As measured, InS (Pnnm) has a volume of 23.29 Å³/atom (diffraction). Within r2SCAN, InS in Pnnm is found to have a volume of 24.9 Å³ per atom.
Within HSE06, CaNiScO4 in P21/c is found to have a volume of 11.2 Å³ per atom.
Within r2SCAN, Y<sub>2</sub>CuHfO<sub>6</sub> in P4/mmm is found to have a volume of 13.4 Å³ per atom.
AgSbTe<sub>3</sub> in R3m was studied in r²SCAN+rVV10, where its volume equals 29.8 Å³ per atom.
AgAuF<sub>2</sub> in C2/m was studied in r²SCAN+rVV10, where its volume equals 14.7 Å³ per atom.
CaMnAl<sub>2</sub>O<sub>6</sub> in C2 was studied in r²SCAN+U, where its volume equals 11.4 Å³ per atom.
Ti3MoN5 in Pmma was studied in r2SCAN, where its volume equals 10.3 Å³ per atom.
NiInGaO4 in P4122 was studied in r²SCAN+U, where its volume equals 11.2 Å³ per atom.
Sc<sub>2</sub>AsP in R-3m was studied in r2SCAN, where its volume equals 19.6 Å³ per atom.
In the lab, Bi2O3 (P-421c) shows a volume of 16.91 Å³/atom (diffraction). Bi<sub>2</sub>O<sub>3</sub> in P3<sub>2</sub>21 was studied in r2SCAN, where its volume equals 22.4 Å³ per atom.
Within r²SCAN+U, Mo<sub>2</sub>O<sub>5</sub> in Pc is found to have a volume of 17.6 Å³ per atom.
V<sub>4</sub>PtGa<sub>3</sub> in P-4m2 was studied in r2SCAN, where its volume equals 14.3 Å³ per atom.
ScSbS<sub>3</sub> in R3c was studied in r²SCAN+rVV10, where its volume equals 23.7 Å³ per atom.
Within r²SCAN+rVV10, Y2MgSe4 in C2/m is found to have a volume of 26.2 Å³ per atom.
LaNi<sub>8</sub> in R-3m was studied in r2SCAN, where its volume equals 13.3 Å³ per atom.
Sr<sub>2</sub>AuHgGeAs in Pmma was studied in r²SCAN+rVV10, where its volume equals 25.5 Å³ per atom.